{"formula": "4H-SiC", "case": "(0001) in-plane biaxial strain of +1.5%", "experimental value": "unstrained SiC (3C, F-43m): smallest direct gap = 6.0 eV (298 K)", "xc": "r2SCAN meta-GGA", "calculated Eg (direct) [eV]": 3.769}
{"formula": "marcasite-type FeSe2", "sg": "Pnnm", "xc": "mBJ", "remark": "doubtful", "calculated Eg (direct) [eV]": 1.509}
{"formula": "ordered Al0.75Ga0.25N", "sg": "Pm-3m", "experimental value": "Al0.75Ga0.25N (alloy, wurtzite, P63mc): band gap = 5.25 eV (film, 300 K, deep-UV photoluminescence)", "xc": "SCAN", "calculated Eg (direct) [eV]": 2.456}
{"formula": "Ga2YLaO6", "sg": "P4/mmm", "case": "under 9 GPa pressure", "xc": "HSE06@PBE", "calculated Eg (direct) [eV]": 5.377}
{"formula": "SnHfO4", "sg": "Cmmm", "xc": "DFT (PBE)", "calculated Eg (direct) [eV]": 2.429}
{"formula": "beta-Ge3N4", "sg": "P63/m", "case": "+1% biaxial strain in the (0001) plane, other dimensions held", "xc": "HSE06@PBE", "calculated Eg (direct) [eV]": 2.858}
{"formula": "Sr2GaSbO6", "sg": "Fm-3m", "case": "-1% biaxial strain in the (110) plane", "xc": "HSE06@PBE", "calculated Eg (direct) [eV]": 2.964}
{"formula": "HfCaO2S", "sg": "P4/mmm", "xc": "AM05", "calculated Eg (direct) [eV]": 2.777}